Ga$_2$Zn$_2$O$_5$ (space group #164) by AM05 (remark: doubtful: it includes the strain energy of another functional's geometry) => E$_f$ -1.60 eV per atom
CuAlSiO$_4$ (space group #82) by r2SCAN meta-GGA => mean atomic volume 12.0 Å^3/atom
Ag4Ga (space group I-42m) by r2SCAN meta-GGA => crystallographic density D$_x$ 8.942 g/cm³, average nearest-neighbor distance ⟨d$_{NN}$⟩ 2.575 Å, unit cell dimension a 5.538 Å, lattice parameter c 6.069 Å, average Ag-site bond length (11 nearest neighbors) 2.952 Å
ZrPtSi (space group #189) by DFT (PBEsol) => mean atomic volume 16.1 Å^3/atom; vs expt.: ZrPtSi (Pnma): volume 16.17 Å³/atom (295 K, diffraction)